When ordered Sn0.25Si0.75 (Pmmn) is calculated with OFR2, the calculated bandgap is 0.4 eV. When Br6In2KSc (R3) is calculated with r2SCAN meta-GGA, the calculated bandgap is 2.8 eV. When BaNa4Sb2 (R-3m) is calculated with PBEsol+D3(BJ), the calculated bandgap is 0.9 eV. When MnP-type PdSi (Pnma) is calculated with HSE06 hybrid DFT, the calculated bandgap is 0.0 eV. When PdSi (Pnma) is measured, the band gap is 0 eV (B31, a metal, no gap). When ordered Ga0.75Al0.25N (Amm2) (ε_[001] = +1.5%, uniaxial) is calculated with DFT-LDA, the calculated bandgap is 2.3 eV. When Ga0.75Al0.25N (alloy, amorphous) is measured, the optical gap is 4.1 eV (film, from transmission cutoff near 300 nm, UV-visible transmission). When O8SiTiZr2 (Imm2) is calculated with PBEsol0, the calculated bandgap is 4.7 eV. When CaCuO2 (C2/m) (on the lattice of CaAuO2) is calculated with HSEsol, the calculated bandgap is 1.2 eV. When unstrained CaCuO2 (P4/mmm) is measured, the band gap is 1.5 eV. We ran HSE06 hybrid DFT on Sb2GeO5 (Cmc21) and found that its calculated bandgap is 3.6 eV. When OZn (R3m) is calculated with HSE06 hybrid DFT, the calculated bandgap is 2.5 eV. When OZn (phase not stated) is measured, the band gap is 3.4 eV (bulk, experimental value). When Bi2CaO6Sn (R3) (ε = +1% along [11-20], all other strain components zero) is calculated with HSE12, the calculated bandgap is 4.7 eV. When InPtRhZn (Pmmm) is calculated with HSE06 hybrid DFT, the calculated bandgap is 0.0 eV. When ordered Rb0.6Li0.4I (Imm2) (constrained to the Cs3Li2I5 lattice) is calculated with r2SCAN meta-GGA, the calculated bandgap is 4.0 eV. When Zr3AuZn2 (P4mm) is calculated with r2SCAN+D3(BJ)-ATM+SOC, the calculated bandgap is 0.0 eV. We ran HSE06 hybrid DFT on CGe4Sn (I-4m2) (-0.75% biaxial strain parallel to (001)) and found that its calculated bandgap is 0.0 eV. We ran HSE06 hybrid DFT on AlB2N3 (P63mc) (at 4 GPa) and found that its calculated bandgap is 5.3 eV. We ran HSE06 hybrid DFT on InPt3Sb (P-6m2) (constrained to the Ni3InSb lattice) and found that its calculated bandgap is 0.0 eV. We ran AM05 on AgGaSO5 (C2/c) (on the lattice of AgInSO5) and found that its calculated bandgap is 1.3 eV. We ran TPSSh on Ca2HgF6 (Immm) and found that its calculated bandgap is 4.4 eV. When ordered Si0.5Ge0.5 (P-6m2) (shear strain of +1.2% between the [0001] and [11-20] directions) is calculated with DD-r2SCANH, the calculated bandgap is 1.0 eV. Measurements on Si0.5Ge0.5 (alloy, amorphous) find an optical gap of 1.45 eV (film, hydrogenated a-Si,Ge:H, about 50 at.% Ge, glow discharge, Tauc plot). When In2AlSb3 (P3m1) is calculated with rMGGAC, the calculated bandgap is 1.5 eV. We ran HSE06 hybrid DFT on Br6CsSb (R-3) (constrained to the CsSbCl6 lattice) and found that its calculated bandgap is 2.1 eV. We ran MS-B86bl on B2 CuPd (Pm-3m) and found that its calculated bandgap is 0.0 eV. Experimentally, it has a band gap of 0 eV (metallic, no gap). We ran DFT (PBEsol) on CoIrMnSn (Pmmm) and found that its calculated bandgap is 0.0 eV. We ran HSE06 hybrid DFT on AuCoNa2O4 (Pm) and found that its calculated bandgap is 3.6 eV. We ran B3LYP on AuF6NO2 (P2/m) (at 1 gigapascals) and found that its calculated bandgap is 4.3 eV. We ran DFT (PBEsol) on AgCsMgO2 (Cmme) and found that its calculated bandgap is 1.4 eV. We ran HSE06 hybrid DFT on As2In7P4Sb (R3m) and found that its calculated bandgap is 0.0 eV. When Al2CuNiPt2Ti2 (P-4m2) (ε = -3% along [001], all other strain components zero) is calculated with DFT (PBEsol), the calculated bandgap is 0.0 eV. When Lu3N4Zr2 (P-3m1) (constrained to the Y3Zr2N4 lattice) is calculated with r2SCAN meta-GGA, the calculated bandgap is 0.0 eV. We ran DFT (PBEsol) on HfPtS3Te (P3m1) and found that its calculated bandgap is 0.0 eV. We ran DD-RSH-CAM+SOC on BaI2 (I4/mmm) and found that its calculated bandgap is 5.5 eV. We ran HSE06 hybrid DFT on C4Sc4Zr (I4/m) and found that its calculated bandgap is 0.0 eV.